{"compound": "cubic TiInO3", "space_group": "#221", "method": "PBE", "VRH Poisson's ratio": 0.325, "longitudinal sound speed in the polycrystalline material [km/s]": 6.732, "shear sound speed (polycrystalline) [km/s]": 3.425, "Debye temperature (elastic) [K]": 498.6}
{"compound": "cubic WTa3C4", "space_group": "#221", "method": "PBE", "VRH Poisson's ratio": 0.226, "longitudinal sound speed in the polycrystalline material [km/s]": 6.593, "shear sound speed (polycrystalline) [km/s]": 3.924, "Debye temperature (elastic) [K]": 583.3}
{"compound": "SiC", "space_group": "F-43m", "system": "on the lattice of GeC", "method": "r²SCAN", "VRH Poisson's ratio": 0.031, "longitudinal sound speed in the polycrystalline material [km/s]": 11.04, "shear sound speed (polycrystalline) [km/s]": 7.685, "Debye temperature (elastic) [K]": 1088, "measured": "unstrained SiC (3C, F-43m): Debye temperature 1200 K; unstrained SiC (cubic, F-43m): longitudinal speed of sound 11.2 km/s; unstrained SiC (phase not stated): transverse speed of sound 7.22 km/s (ceramic, sintered plate, average of nine points, ultrasonic pulse-echo); unstrained SiC (β, F-43m): Poisson's ratio 0.17"}
{"compound": "cubic Si7Ge", "space_group": "#215", "method": "PBE", "VRH Poisson's ratio": 0.214, "theoretical Vickers hardness (H_v, empirical model) [GPa]": 9.111, "longitudinal sound speed in the polycrystalline material [km/s]": 7.871, "shear sound speed (polycrystalline) [km/s]": 4.749, "Debye temperature (elastic) [K]": 567.6}
{"compound": "fluorite-type SnO2", "system": "lattice parameters set to ZrO2 values", "method": "PBEsol", "VRH Poisson's ratio": 0.363, "measured": "unstrained SnO2 (rutile, P42/mnm): Poisson's ratio 0.294 (298 K, Hill average from single-crystal constants, ultrasonic pulse)"}
{"compound": "BaWO3", "space_group": "Pm-3m", "method": "PBEsol", "VRH Poisson's ratio": 0.294, "longitudinal sound speed in the polycrystalline material [km/s]": 6.022, "shear sound speed (polycrystalline) [km/s]": 3.251, "Debye temperature (elastic) [K]": 459.1}
{"compound": "rock-salt AgBr", "space_group": "Fm-3m", "method": "PBEsol+D3(BJ)", "VRH Poisson's ratio": 0.411, "longitudinal sound speed in the polycrystalline material [km/s]": 3.271, "shear sound speed (polycrystalline) [km/s]": 1.269, "Debye temperature (elastic) [K]": 153.1, "measured": "Poisson's ratio 0.397 (NaCl type, polycrystal, Voigt average from single-crystal elastic constants), longitudinal speed of sound 2.9 km/s, Debye temperature 140 K (calorimetric, fit at T near theta/2)"}
{"compound": "cubic WCs2Cl6", "space_group": "#225", "system": "lattice parameters set to Rb2WCl6 values", "method": "r²SCAN", "VRH Poisson's ratio": 0.310, "longitudinal sound speed in the polycrystalline material [km/s]": 2.872, "shear sound speed (polycrystalline) [km/s]": 1.508, "Debye temperature (elastic) [K]": 166.1}
{"compound": "rutile-type MnF2", "method": "PBEsol", "remark": "doubtful", "VRH Poisson's ratio": 0.372, "longitudinal sound speed in the polycrystalline material [km/s]": 5.799, "measured": "Poisson's ratio 0.343 (rutile, 298 K, Hill average from single-crystal elastic constants, resonance), longitudinal speed of sound 5.777 km/s (rutile, 298 K, isotropic Hill average from single-crystal elastic constants, ultrasonic pulse)"}
{"compound": "antifluorite Mg2Si", "method": "r²SCAN+D3(BJ)", "VRH Poisson's ratio": 0.162, "longitudinal sound speed in the polycrystalline material [km/s]": 8.056, "shear sound speed (polycrystalline) [km/s]": 5.116, "Debye temperature (elastic) [K]": 609.8, "measured": "Poisson's ratio 0.18, Debye temperature 450 K (300 K)"}
{"compound": "YPtSb", "space_group": "F-43m", "method": "PBEsol", "VRH Poisson's ratio": 0.293, "longitudinal sound speed in the polycrystalline material [km/s]": 4.329, "shear sound speed (polycrystalline) [km/s]": 2.344, "Debye temperature (elastic) [K]": 273.1, "measured": "longitudinal speed of sound 4.409 km/s (polycrystal, 92.4% dense, ultrasonic pulse echo), transverse speed of sound 2.512 km/s (polycrystal, 92.4% dense, ultrasonic pulse echo), Debye temperature 283 K (polycrystal, 92.4% dense, from elastic constants, from ultrasonic pulse-echo speeds of sound)"}
{"compound": "face-centered cubic Ag", "method": "PBE", "VRH Poisson's ratio": 0.362, "longitudinal sound speed in the polycrystalline material [km/s]": 3.586, "shear sound speed (polycrystalline) [km/s]": 1.668, "Debye temperature (elastic) [K]": 214.1, "measured": "Poisson's ratio 0.37 (polycrystal, 295 K), longitudinal speed of sound 3600 m/s (typical value), transverse speed of sound 1610 m/s (298 K), Debye temperature 225 K (bulk)"}
{"compound": "Cd2Nb2O7", "space_group": "Fd-3m", "method": "PBEsol", "VRH Poisson's ratio": 0.283, "longitudinal sound speed in the polycrystalline material [km/s]": 6.539, "shear sound speed (polycrystalline) [km/s]": 3.595, "Debye temperature (elastic) [K]": 511.8}
{"compound": "zinc-blende InP", "method": "PBEsol", "VRH Poisson's ratio": 0.293, "theoretical Vickers hardness (H_v, empirical model) [GPa]": 4.837, "longitudinal sound speed in the polycrystalline material [km/s]": 4.792, "shear sound speed (polycrystalline) [km/s]": 2.594, "Debye temperature (elastic) [K]": 293.1, "measured": "Poisson's ratio 0.36, Knoop hardness 535 kgf/mm² (cubic, 298 K), longitudinal speed of sound 5.13 km/s, transverse speed of sound 3.1 km/s, Debye temperature 425 K (quoted as acoustic-phonon Debye temperature, approximate)"}
{"compound": "NaCl-type HfC", "method": "PBE", "VRH Poisson's ratio": 0.196, "longitudinal sound speed in the polycrystalline material [km/s]": 6.231, "shear sound speed (polycrystalline) [km/s]": 3.833, "Debye temperature (elastic) [K]": 540.6, "measured": "Poisson's ratio 0.18 (cubic), Debye temperature 549 K (calorimetric, per gram-atom basis, average or preferred value, low-temperature heat capacity)"}
{"compound": "trigonal Mg3SSeTe", "space_group": "#156", "method": "PBE", "remark": "doubtful", "VRH Poisson's ratio": 0.338}